First-principles data

* VOCl (Pmmn): rVV10 volume 16 Å³ per atom; vs lab value: volume 16.44 Å³/atom (diffraction)
* Al2InGaO6 (R3), under an applied pressure of 6 GPa: DFT-PBEsol volume 10 Å³ per atom
* Zn3S2Se (P3m1), P3m1 ordering, 33% unlike pairs: r2SCAN+D3(BJ) calculated min. direct gap 2.162 eV
* ZrTiSe4 (P-3m1): DFT (LDA) bulk modulus 46 GPa
* Hf2CN (R-3m), +1% biaxial strain in the (0001) plane, other dimensions held: DFT-PBEsol avg. NN distance rNN 2.268 Å, shortest bond length from C to its first coordination sphere 2.260 Å, longest C–neighbour distance in the first coordination sphere 2.317 Å
* IrCo2 (P3m1), -1% biaxial strain in the (0001) plane: PET-OMat-S (machine-learned potential) volume 12 Å³ per atom
* GePb4 (R-3m): DFT-PBE softest optical mode frequency at q = 0 (negative if unstable) 14.30 cm⁻¹
* LiCrTiO4 (Imma): PBE+U largest on-site spin moment 2.900 μB
* SnO2 (P4_2/nmc): PW91 softest optical mode frequency at q = 0 (negative if unstable) -50.53 cm⁻¹
* Au2SrSnO4 (P-3m1), (10-10) in-plane biaxial strain of +3.6%, no out-of-plane cell relaxation: DFT (LDA) avg. NN distance rNN 2.073 Å, shortest bond length from Sr to its first coordination sphere 2.464 Å, longest Sr–neighbour distance in the first coordination sphere 2.476 Å
* GaSn4 (Ccce): DFT-PBEsol density ρ 7.041 g/cm3, avg. NN distance rNN 2.885 Å, lattice parameter a 6.445 Å, lattice constant b 12.21 Å, c-axis lattice parameter 6.531 Å, average nearest-neighbor distance at the 8-coordinate Ga site 2.932 Å
* CuIrNiAl (R3m): SevenNet-l3i5 (machine-learned potential) formation energy per atom -0.2 eV/atom
* MoO2 (Fm-3m): DFT-PBE largest on-site spin moment 1.808 μB, energy difference ΔE vs. the rutile-type polymorph 100.5 meV atom⁻¹
* In2V2O3S3 (C2), ferromagnetic: DFT-PBE magnetization M 0.4 μ_B/atom
* V7Cr3Si6 (P-62m): DFT-PBE magnetization M 0.1 μ_B/atom
* BaSrHfTiO6 (Pmmm), ε_biax = -2% in the (100) plane: DFT-PBEsol (remark: doubtful) hole effective mass (harmonic mean over directions) 1.216 m0